First-principles data

OFR2 predicts that Pt5ZnP [P4/mmm] (at 5 GPa) has a volume of 15 Å^3/atom.
HSE12+SOC gives tetragonal Ti2MnRh2PdGa2 [P-4m2] a volume of 14 Å^3/atom.
HISS gives Pb4Po3Te [Pm-3m] a volume of 36 Å^3/atom.
SOGGA predicts that r-TiAl2 (at 5 GPa) has a volume of 15 Å^3/atom. As measured, TiAl2 (Cmmm) at ambient pressure has a volume of 16.09 Å³/atom (diffraction).
rVV10 gives monoclinic C5H10N2O6 [P21] (at 2 GPa) a volume of 8 Å^3/atom. In experiments on C5H10N2O6 (P21) at ambient pressure, the volume is 9.01 Å³/atom (80 K, diffraction).
SevenNet-l3i5+D3(BJ) (machine-learned potential) predicts that orthorhombic GeSiO4 [Fdd2] has a volume of 15 Å^3/atom.
HSE06 gives orthorhombic Ti5Zn3 [Cmmm] a volume of 16 Å^3/atom.
r2SCAN predicts that rhombohedral calcium nitride chloride [R-3m] has a volume of 19 Å^3/atom.
r2SCAN gives rock-salt lead polonide a volume of 37 Å^3/atom. When it is measured, the volume is 35.77 Å³/atom (diffraction).
PET-OMat-S (machine-learned potential) gives hexagonal Co2B3 [P63/mmc] a volume of 8 Å^3/atom.
HSE06 gives cubic Mo6IrRh [Pm-3] a volume of 15 Å^3/atom.
PBEsol predicts that KRuO3 [P21/c] (-0.5% biaxial strain in the (001) plane) (remark: doubtful: the cell isn't fully relaxed) has a volume of 20 Å^3/atom.
r2SCAN gives trigonal V3MnGa2C2 [P-3m1] (P-3m1 order with 0% unlike pairs) a volume of 12 Å^3/atom.
r2SCAN gives trigonal Fe3Co2Mn [P-3m1] a volume of 12 Å^3/atom.
PET-OMat-S (machine-learned potential) gives CsKCa2P2 [P4mm] a volume of 34 Å^3/atom.
SevenNet-l3i5+D3(BJ) (machine-learned potential) predicts that tetragonal CaInAlSe4 [I-4] (-2% biaxial strain in the (100) plane) has a volume of 27 Å^3/atom.
r2SCAN predicts that ZrPt6Cu [P4/mmm] has a volume of 15 Å^3/atom.
PBEsol gives monoclinic Ge13SiC2 [Cm] (-3% uniaxial strain along [001]) a volume of 19 Å^3/atom.
PET-OMat-S (machine-learned potential) predicts that cubic HfSTe [F-43m] has a volume of 28 Å^3/atom.
LDA predicts that orthorhombic Co2Pt [Cmcm] (spins parallel) has a volume of 12 Å^3/atom.
PET-OMat-S (machine-learned potential) gives orthorhombic Hf2ZrNiSi4 [Pmm2] a volume of 17 Å^3/atom.
PBEsol predicts that PrNi5 [P6/mmm] (+0.8% biaxial strain in the (0001) plane) has a volume of 13 Å^3/atom. As measured, unstrained PrNi5 (P6/mmm) has a volume of 14.17 Å³/atom (diffraction).
PBEsol gives orthorhombic TiNbRu3Al3 [Pmm2] a volume of 15 Å^3/atom.
PBEsol gives monoclinic PdTa2Ge2 [C2/m] a volume of 16 Å^3/atom.